Computed values

zincblende boron monoarsenide
functional: HSE06@PBE
theoretical min. direct gap: 4.065 eV
measured: smallest direct gap = 4.12 eV (zinc blende, 300 K, spectroscopic ellipsometry)

monoclinic HfO2 [P21/c], +1% biaxial strain in the (010) plane
functional: DFT (PBE)
remark: doubtful
m_h* (harmonic average over directions): 2.317 m_e

cubic NaSr2O6I [Fm-3m]
functional: DFT (PBE)
remark: doubtful
m_h* (harmonic average over directions): 1.438 m_e

trigonal In5AlP3As3 [P3m1], shear strain of +1.8% between the [11-20] and [1-100] directions
functional: DFT (PBEsol)
strain energy: 0.913 meV per atom
shearing stress (τ): 0.623 GPa

titanium(III) nitride, uniaxial strain ∥ [001]: -1%
functional: GFN1-xTB (tight binding)
lowest zone-center optical phonon frequency (negative if imaginary): 280.6 cm-1

cobalt pentlandite (Co9S8), (001)-plane biaxial strain: +2.25%
functional: DFT (r2SCAN)
density of electronic states g(E) within roughly 0.4 eV on either side of the Fermi level: 0.478 states/eV per atom

hexagonal perovskite rubidium nickel trichloride
functional: PBEsol0
theoretical bandgap energy: 4.7 eV

tetragonal nickel [I4/mmm]
functional: DFT-LDA
Hill-averaged shear modulus G_H: 103.6 GPa
Young's modulus (Voigt–Reuss–Hill average): 277.6 GPa
highest spin magnetic moment among all atomic sites: 0.001 μ_B
ν_VRH: 0.340
polycrystalline longitudinal sound velocity: 6.594 km/s
shear sound speed (polycrystalline): 3.248 km/s
measured: Ni (Fm-3m): shear modulus = 80 GPa, Young's modulus = 215 GPa (purity above 98%), longitudinal speed of sound = 5480 m/s, transverse speed of sound = 2.96 km/s (polycrystal, 293 K); Ni (fcc, Fm-3m): ordered moment = 0.6 μB (for Ni, 0 K, neutron diffraction), Poisson's ratio = 0.3

2H-Si0.5Ge0.5
functional: SCAN
theoretical bandgap energy: 0.7 eV
measured: Si0.5Ge0.5 (alloy, amorphous): optical gap = 1.45 eV (film, hydrogenated a-Si,Ge:H, about 50 at.% Ge, glow discharge, Tauc plot)

4H-zinc monosulfide, (0001)-plane biaxial strain: +0.5%
functional: DFT (PBE)
theoretical min. direct gap: 2.198 eV
measured: unstrained ZnS (4H, P63mc): band gap = 3.85 eV

monoclinic Rh-Pt-Ni-Al compound RhPtNi3Al10 [Pm]
functional: MACE-MPA-0 (machine-learned potential)
heat of formation: -0.5 eV atom⁻¹

monoclinic ordered Al2Se1.5Te1.5 [P2/m], (001)-plane biaxial strain: +1.5%
functional: PBE+D3(BJ)+SOC
density of electronic states g(E) within roughly 0.2 eV on either side of the Fermi level: 0.178 states/eV per atom

rhombohedral zirconium telluride Zr2Te3 [R-3], uniaxial strain ∥ [0001]: +1%
functional: DFT (PBEsol)
mean lateral strain ε_lat: -0.336 %

monoclinic yttrium lutetium fluoride YLuF6 [P2/m]
functional: DFT (PBE)
remark: doubtful: it includes the strain energy of another functional's geometry
heat of formation: -4.0 eV atom⁻¹

monoclinic thallium copper oxide TlCu7O4 [P2/m]
functional: DFT (PBE)
mean atomic volume: 15 A^3/atom

rhombohedral InGaNAs [R3m]
functional: LAK
remark: doubtful: it includes the strain energy of another functional's geometry
heat of formation: -0.3 eV atom⁻¹

Ca2PtZn [Amm2], -0.8% uniaxial strain along [010]
functional: DFT (PBE)
first-shell Zn bond distance (max.): 2.581 angstrom
mean lateral strain ε_lat: 0.247 %

tetragonal TiVCN [P4/mmm], uniaxial strain ∥ [001]: +2%
functional: GFN1-xTB (tight binding)
strain energy: 3.917 meV per atom
uniaxial stress σ (positive in tension): 6.392 GPa

germanium(II) selenide, nanosheet
functional: r²SCAN+rVV10
IP: 4.9 eV

cubic samarium(II) telluride [Fm-3m]
functional: DFT (PBE)
net magnetization: 3.0 μB/atom

monoclinic Hg2Zn2SeTe3 [Pm]
functional: DFT (PBE)
shortest bond length from Zn to its first coordination sphere: 2.482 angstrom
first-shell Zn bond distance (max.): 2.727 angstrom

tetragonal KNa2SbI6 [P4/m]
functional: DFT (PBE)
heat of formation: -0.9 eV atom⁻¹

L12 PdAu3 [Pm-3m]
functional: DFT (PBEsol)
⟨v_F⟩: 8.398 10⁵ m/s

monoclinic Rh-Al compound Rh3Al4 [Cm]
functional: MACE-MPA-0 (machine-learned potential)
bulk modulus B_0: 101 GPa